Hf2V2C3 [C2/m] was studied in DFT (r2SCAN), where its surface energy of the lowest termination of the easiest face at the C-rich limit equals 2.12 J/m² and its work function of the lowest termination of the easiest face at the C-rich limit equals 3.93 eV. Bi₈PtSi₇O₂₈ [P1] was studied in DFT (r2SCAN), where its formation energy equals -2.04 eV/atom. Ba3AgSn3 [C2/m] was studied in r2SCAN+rVV10, where its shear modulus equals 18 GPa and its Young's modulus equals 46 GPa. Within DFT (r2SCAN), W₂As₃ [C2/m] is found to have a calculated band gap of 0.00 eV. Experiment gives it a band gap of 0 eV (metallic, no gap). Within DFT (r2SCAN), an Y₂Ir₂Al(013) slab [Immm] is found to have a work function of 3.54 eV. Within hybrid DFT (HSE06), sinhalite (MgAlBO₄) is found to have a calculated band gap of 8.26 eV. Within band alignment (HSE06, as a correction to r2SCAN+rVV10), a (001) slab of LiAlMo₂O₈ (lithium aluminum molybdate) [P-1] (against: CdTe) (remark: about 1.6 eV less on a face of like energy) is found to have a barrier for electrons from CdTe by HSE06 of 0.65 eV and a limiting barrier from CdTe by HSE06 of 0.65 eV. Y₃TaN₄ [Cmmm] was studied in DFT-PBEsol, where its density equals 8.08 g/cm³, its energy above competing phases equals 34 meV/atom and its states at Fermi level equals 0.22 per eV per atom. Td-tantalum iridium telluride was studied in r2SCAN+D4, where its exfoliation energy equals 19.28 meV/Å². Tb(SO₃)F [P2₁/m] was studied in DFT (r2SCAN) (remark: 4f moments left out), where its net magnetic moment equals 0.00 μB/atom. BiSbTe₃ [R3m] (start: HSE06) was studied in G0W0@HSE06, where its least direct gap by G0W0 from HSE06 equals 0.72 eV and its excess of the least direct gap over the band gap by G0W0 from HSE06 equals 0.00 eV. Within r2SCAN+rVV10, K2MgMo2O8·2H2O [P-1] is found to have a net magnetic moment of 0.00 μB/atom. Al₅C₃N [P6₃mc] was studied in hybrid DFT (HSE06), where its formation energy equals -0.42 eV/atom. Within DFT (r2SCAN), a C49 titanium disilicide(131) slab is found to have a surface energy of 1.64 J/m2. Ca₂LaO₂(AsO₄) [Cmc2₁] (NSP calculation) was studied in DFT (r2SCAN), where its density equals 4.40 g/cm³ and its cohesive energy equals 5.68 eV/atom. Ti₂Si [I4/mcm] was studied in DFT-PBEsol, where its shear modulus equals 105 GPa and its Young's modulus equals 256 GPa.